Within r2SCAN, D022 NbPd3 is found to have a lattice parameter a of 3.900 Å and a lattice parameter c of 8.030 Å. Measurements on NbPd3 (I4/mmm) find a = 3.895, c = 7.913 Å (diffraction).
intermetallic Y5Ir2Pb (space group Fmmm) was studied in r2SCAN, where its lattice parameter a equals 11.01 Å, its b-axis length equals 11.01 Å and its lattice parameter c equals 13.62 Å.
P substituting for B in Pt3B (space group P6322) (1 in 6) was studied in r2SCAN, where its lattice parameter a equals 5.305 Å, its lattice parameter c equals 4.625 Å, its mean dopant-site bond length (CN = 6) equals 2.305 Å and its relative change in volume per atom equals 2.863 %.
Ru substituting for Fe in FeCo5 (space group P-62m) (1 in 6) was studied in r2SCAN, where its lattice parameter a equals 4.296 Å, its lattice parameter c equals 4.096 Å, its mean dopant-site bond length (CN = 12) equals 2.520 Å and its relative change in volume per atom equals 1.095 %.
Within r2SCAN, tantalum niobium nitride (Ta2Nb5N7) (space group P-6m2) is found to have a lattice parameter a of 2.948 Å and a lattice parameter c of 20.16 Å.
Within r2SCAN, ilmenite cadmium metastannate is found to have a lattice parameter a of 5.490 Å, a lattice parameter c of 15.06 Å, a D_calc of 7.071 g/cm3, an avg. NN distance rNN of 2.092 Å and a Cd–neighbour distance averaged over the 6 closest atoms of 2.353 Å. As measured, it has a = 5.453, c = 14.96 Å (ilmenite, 298 K). As measured, CdSnO3 (perovskite type, Pnma) has a density of 7.615 g/cm³ (X-ray cell volume).
NaCdSb (space group P4/nmm) was studied in r2SCAN, where its lattice parameter a equals 4.643 Å and its lattice parameter c equals 7.679 Å.
Within r2SCAN, yttrium scandium nitride (YSc6N7) (space group Immm) is found to have a lattice parameter a of 3.218 Å, a b-axis length of 4.572 Å and a lattice parameter c of 22.58 Å.
The point defect Ta(Zr) (13-fold site) in intermetallic ScZr2Fe (space group P4mm) (1 out of 16) was studied in r2SCAN, where its lattice parameter a equals 3.167 Å, its lattice parameter c equals 7.751 Å, its mean dopant-site bond length (CN = 13) equals 2.959 Å and its relative change in volume per atom equals -0.734 %.
The point defect Sn(Pt) (site 1 of 2) in intermetallic Pt2Al (space group Pnma) (1 out of 16) was studied in r2SCAN, where its lattice parameter a equals 5.411 Å, its b-axis length equals 4.108 Å, its lattice parameter c equals 8.041 Å, its mean dopant-site bond length (CN = 13) equals 2.867 Å and its relative change in volume per atom equals 2.075 %.
The point defect Ta(Ti) (12-fold site) in titanium gallium carbide (Ti6Ga2C) (space group P4/mmm) (1 out of 24) was studied in r2SCAN, where its lattice parameter a equals 4.129 Å, its lattice parameter c equals 7.982 Å, its mean dopant-site bond length (CN = 12) equals 2.862 Å and its relative change in volume per atom equals 0.144 %.
niobium gallium fluoride (NbGaF6) (space group R-3) was studied in PBEsol, where its lattice parameter a equals 6.288 Å and its lattice parameter c equals 15.61 Å.
Ir substituting for As in Ag3AsS4 (space group Pmn21) (1 in 4) was studied in PBEsol, where its lattice parameter a equals 7.757 Å, its b-axis length equals 6.828 Å, its lattice parameter c equals 6.535 Å, its mean dopant-site bond length (CN = 4) equals 2.210 Å and its relative change in volume per atom equals -0.442 %.
intermetallic CoPt9Sn2 (space group P4/mmm) was studied in PBEsol (remark: not the ground state), where its lattice parameter a equals 3.949 Å and its lattice parameter c equals 11.88 Å.
palladium nickel germanide (PdNiGe) (space group P4/nmm) was studied in r2SCAN, where its lattice parameter a equals 3.611 Å and its lattice parameter c equals 6.211 Å. As measured, it has a = 3.595, c = 6.272 Å (PbFCl type, X-ray diffraction).
Within r2SCAN, Cu8Ti3 (space group C2/m) is found to have a lattice parameter a of 7.987 Å, a b-axis length of 3.807 Å, a lattice parameter c of 9.774 Å, a D_calc of 7.667 g/cm3, an avg. NN distance rNN of 2.559 Å and a cell angle beta (conventional cell) of 108.2 degrees.